Task: estimate the r2SCAN meta-GGA result for B3AlSb3As [Amm2] (P = 1.5 GPa).
Answer: cell length a 3.765 Å, length of lattice vector b 7.563 Å, c-axis lattice parameter 10.81 Å, D_calc 5.392 g cm⁻³, mean nearest-neighbour distance 2.224 Å and average Sb-site bond length (4 nearest neighbors) 2.352 Å

Task: estimate the HSE06 hybrid DFT result for Sr2ZrMnO6 [Fm-3m] (remark: not the ground state).
Answer: cell length a 7.891 Å, D_calc 5.642 g cm⁻³ and mean nearest-neighbour distance 2.085 Å
Experiment gives Sr2ZrMnO6 (Fm-3m) a = 7.84 Å (double perovskite).

Task: estimate the r2SCAN meta-GGA result for CaIrO3-type magnesium metagermanate (biaxial ε_∥ = -0.5%, (100) plane).
Answer: cell length a 2.813 Å, length of lattice vector b 9.295 Å, c-axis lattice parameter 6.896 Å, D_calc 5.339 g cm⁻³, mean nearest-neighbour distance 1.924 Å and smallest first-neighbour distance of oxygen 1.889 Å
As measured, unstrained MgGeO3 (ilmenite, R-3) has a density of 4.97 g/cm³.

Q: What does r2SCAN meta-GGA give for half-Heusler TiRhBi?
A: The cell length a is 6.237 Å, the D_calc is 9.850 g cm⁻³ and the mean nearest-neighbour distance is 2.701 Å.

Q: What does HSE06 hybrid DFT give for BaAg2GeSSe3 [P1] (-1% uniaxial strain along [100])?
A: The cell length a is 6.431 Å, the length of lattice vector b is 6.575 Å, the c-axis lattice parameter is 6.556 Å, the D_calc is 5.461 g cm⁻³, the mean nearest-neighbour distance is 2.495 Å and the smallest first-neighbour distance of sulfur is 2.217 Å.

Q: What does r2SCAN meta-GGA give for RbSrCO3F [P-6m2]?
A: The cell length a is 5.291 Å, the c-axis lattice parameter is 4.794 Å, the D_calc is 3.602 g cm⁻³, the mean nearest-neighbour distance is 1.847 Å, the smallest first-neighbour distance of fluorine is 2.397 Å and the largest F–ligand distance in the first coordination shell is 2.397 Å.
Experimentally, it has a = 5.3, c = 4.79 Å.

Task: estimate the r2SCAN meta-GGA result for MoNi3Zn2 [P4/mmm].
Answer: cell length a 2.652 Å, c-axis lattice parameter 10.24 Å, D_calc 9.292 g cm⁻³ and mean nearest-neighbour distance 2.514 Å

Task: estimate the r2SCAN meta-GGA result for Ti5Al2 [C2/m] (P = 12 GPa).
Answer: cell length a 9.083 Å, length of lattice vector b 3.775 Å, c-axis lattice parameter 6.246 Å, D_calc 4.579 g cm⁻³, mean nearest-neighbour distance 2.721 Å and smallest first-neighbour distance of aluminum 2.730 Å

Task: estimate the DFT (PBEsol) result for strontium peroxide [C2/c].
Answer: cell length a 7.174 Å, length of lattice vector b 3.824 Å, c-axis lattice parameter 7.366 Å, D_calc 4.460 g cm⁻³, mean nearest-neighbour distance 1.840 Å and cell angle beta (conventional cell) 118.2 °
In the lab, SrO2 (tetragonal, I4/mmm) shows a density of 4.78 g/cm³ (298 K).

Q: What does r2SCAN meta-GGA give for InCdGaF6 [P312] (biaxial ε_∥ = +2.4%, (0001) plane)?
A: The cell length a is 5.742 Å, the c-axis lattice parameter is 5.396 Å, the D_calc is 4.429 g cm⁻³, the mean nearest-neighbour distance is 2.043 Å, the smallest first-neighbour distance of gallium is 1.912 Å and the largest Ga–ligand distance in the first coordination shell is 1.912 Å.

Q: What does HSE06+D3 give for fluorine [Cmce] (remark: doubtful: two programs disagree under rVV10)?
A: The cell length a is 5.174 Å and the length of lattice vector b is 3.558 Å.

Q: What does r2SCAN meta-GGA give for CsK2BiF6 [R3] (at 1.5 GPa)?
A: The cell length a is 6.712 Å, the D_calc is 4.371 g cm⁻³, the mean nearest-neighbour distance is 2.371 Å, the smallest first-neighbour distance of potassium is 2.536 Å, the largest K–ligand distance in the first coordination shell is 2.647 Å and the volume change is -6.534 %.

Q: What does DFT (PBEsol) give for Cd3Sn3S2Se4 [P-3m1]?
A: The cell length a is 4.033 Å, the c-axis lattice parameter is 19.86 Å, the D_calc is 6.374 g cm⁻³ and the mean nearest-neighbour distance is 2.838 Å.

Task: estimate the r2SCAN meta-GGA result for RbKCaSnO4 [P2/m].
Answer: cell length a 5.872 Å, length of lattice vector b 3.345 Å, c-axis lattice parameter 6.516 Å, D_calc 4.701 g cm⁻³, mean nearest-neighbour distance 2.304 Å and cell angle beta (conventional cell) 106.5 °

Task: estimate the r2SCAN+rVV10 result for ScGeSbTe4 [R3m].
Answer: cell length a 4.172 Å, c-axis lattice parameter 41.93 Å, D_calc 5.909 g cm⁻³ and mean nearest-neighbour distance 2.895 Å

Task: estimate the DFT (PBEsol) result for wurtzite-derived β-copper gallium oxide.
Answer: cell length a 5.338 Å, length of lattice vector b 6.444 Å, c-axis lattice parameter 5.423 Å, D_calc 5.884 g cm⁻³ and mean nearest-neighbour distance 1.877 Å
When it is measured, a = 5.46, b = 6.61, c = 5.274 Å (293 K, synchrotron powder X-ray diffraction, on the paper's own axes). When CuGaO2 (R-3m) is measured, the density is 6.034 g/cm³ (X-ray).

Q: What does r2SCAN meta-GGA give for BaBiAsO6 [P312]?
A: The cell length a is 5.277 Å, the c-axis lattice parameter is 5.786 Å, the D_calc is 6.155 g cm⁻³ and the mean nearest-neighbour distance is 1.978 Å.

Q: What does r2SCAN meta-GGA give for Ta2NbIr [P4/mmm]?
A: The cell length a is 4.513 Å, the c-axis lattice parameter is 3.301 Å, the D_calc is 15.98 g cm⁻³ and the mean nearest-neighbour distance is 2.796 Å.

Q: What does DFT (PBEsol) give for MgCd2Se2Te [Cm]?
A: The cell length a is 14.49 Å, the length of lattice vector b is 4.381 Å, the c-axis lattice parameter is 6.144 Å, the D_calc is 5.032 g cm⁻³, the mean nearest-neighbour distance is 2.631 Å and the average distance from Cd to its 4 nearest neighbors is 2.698 Å.

Q: What does DFT (PBEsol) give for In3NAs2 [P3m1] (uniaxially strained by -3% along [0001])?
A: The cell length a is 4.066 Å, the c-axis lattice parameter is 9.777 Å, the D_calc is 6.030 g cm⁻³, the mean nearest-neighbour distance is 2.389 Å, the smallest first-neighbour distance of arsenic is 2.548 Å and the largest As–ligand distance in the first coordination shell is 2.599 Å.

Task: estimate the r2SCAN meta-GGA result for SrCaHgF6 [Imm2].
Answer: cell length a 3.961 Å, length of lattice vector b 5.605 Å, c-axis lattice parameter 11.85 Å, D_calc 5.586 g cm⁻³ and mean nearest-neighbour distance 2.386 Å

Task: estimate the r2SCAN meta-GGA result for KAlSbH [R3m].
Answer: cell length a 4.359 Å, c-axis lattice parameter 19.06 Å, D_calc 3.000 g cm⁻³, mean nearest-neighbour distance 2.191 Å, smallest first-neighbour distance of potassium 2.771 Å and largest K–ligand distance in the first coordination shell 2.771 Å

Task: estimate the r2SCAN meta-GGA result for ScAlN2 [P-4m2] (+2% biaxial strain in the (110) plane).
Answer: cell length a 3.248 Å, c-axis lattice parameter 4.755 Å, D_calc 3.313 g cm⁻³, mean nearest-neighbour distance 1.977 Å, smallest first-neighbour distance of scandium 2.091 Å and largest Sc–ligand distance in the first coordination shell 2.091 Å

Task: estimate the HSE06 hybrid DFT result for Ca2Ti2SnSiO10 [C2] (biaxial ε_∥ = +1.5%, (010) plane).
Answer: cell length a 6.888 Å, length of lattice vector b 8.805 Å, c-axis lattice parameter 7.353 Å, D_calc 3.956 g cm⁻³, mean nearest-neighbour distance 1.873 Å and smallest first-neighbour distance of tin 1.916 Å